DFT results

HISS run on HfNi8 (#139), (110) slab, slab thickness = 10.7 Å (remark: doubtful: it includes the strain energy of another functional's geometry) finished: surface energy = 1.3 J/m2
GAM run on Ruddlesden–Popper Sr3Ti2O7, substitutional nickel impurity at the titanium site, 1/4 substitution finished: substitution energy = 7.9 eV
rVV10 run on TiSn3S7Te (#156), substitutional arsenic impurity at the sulfur site (site 2 of 7), 1/21 substitution finished: density of states within about 0.4 eV of the Fermi level = 0.439 states/eV per atom
rev-vdW-DF2 run on ZrSnPtSe4S2 (#8) finished: hole mass (harmonic mean over directions) = 0.876 m_e, energy of mixing from ZrSnPtS6 and ZrSnPtSe6 in the Cm structure = 4.106 meV/atom
r²SCAN+D3(BJ) run on monoclinic MoTe2 finished: volume = 26 Å³/atom [measured: MoTe2 (P63/mmc): volume = 24.96 Å³/atom (diffraction)]
r²SCAN run on Cd5ZnS4Se2 (#25) finished: formation energy = -0.8 eV/atom
HSE run on KCdN3O6 (R3) finished: computed widest gap near the Fermi level = 4.220 eV, computed gap between filled and empty levels = 4.220 eV
r²SCAN run on Ti4NiBi2 (I4/mcm), (101) surface, 10.8 Å film finished: magnetic moment = 0.5 μB/atom
vdW-DF-C09 run on Mg2TiAu3 (#123), (110) slab, slab thickness = 8.9 Å finished: work function = 3.9 eV
HISS run on Gd3SnO (#21), substitutional silicon impurity at the tin site, 1/6 substitution finished: net spin moment of the cell = 0.376 μB, largest spin moment on one atom = 7.144 μB
HSE run on KRuPb2O6 (P21/c), (010) surface, 12.5 Å film (remark: doubtful: it includes the strain energy of another functional's geometry) finished: surface energy = 0.2 J/m2
HSE run on Zn2CdBeS2Te2 (#6) finished: lattice constant a = 7.020 Å, lattice constant b = 4.088 Å, lattice constant c = 7.119 Å, density = 4.926 g/cm³, mean distance to the nearest neighbour = 2.334 Å, mean distance from Cd to its 4 nearest neighbours = 2.606 Å
r²SCAN0 run on NaScBi2O6 (#146), substitutional tellurium impurity at the bismuth site (site 1 of 2), x_Te = 25% (remark: doubtful) finished: computed widest gap near the Fermi level = 2.036 eV, computed gap between filled and empty levels = 1.712 eV, net spin moment of the cell = 1 μB, largest spin moment on one atom = 0.161 μB
optB88-vdW run on Ni3InSn2 (P6/mmm) finished: density of states within about 0.4 eV of the Fermi level = 0.435 states/eV per atom
PET-OMat-S (machine-learned potential) run on Pd3NiGe4 (#6) finished: formation energy = -0.4 eV/atom
mBEEF run on Li2PdSb (F-43m), neutral Sb vacancy, 32-atom cell, from the pure elements (remark: doubtful: it includes the strain energy of another functional's geometry) finished: formation energy = 2.5 eV
r²SCAN run on BaAsF (Cmcm), (001) surface, 4.3 Å film finished: work function = 3.5 eV
HSE run on Mn2Ga3 (#83), substitutional lead impurity at the gallium site (next to 8 Ga and 4 Mn), 1/18 substitution finished: density of states within about 0.4 eV of the Fermi level = 0.365 states/eV per atom, spin polarisation near the Fermi level = -28.22 %, net spin moment of the cell = 45.25 μB, largest spin moment on one atom = 4.085 μB
HSE run on Tl5BiTe4 (#12), (010) slab, slab thickness = 9.0 Å finished: electron affinity = 3.4 eV
DFT-LDA run on Mg2CdS2Se (Cmc21) finished: computed smallest direct gap = 2.123 eV
DFT-LDA run on AgCuAu2Sn2 (#71), (001) slab, slab thickness = 6.8 Å (remark: doubtful: it includes the strain energy of another functional's geometry) finished: surface energy = 0.9 J/m2
GGA-PBEsol run on Y2InP (#166) finished: elastic Debye temperature = 271.2 K
HSE run on Ba2HgAsSb (#11) finished: computed band gap = 0.7 eV
HSE06+D3 run on Sb2OSSe (C2/m) finished: computed smallest direct gap = 1.648 eV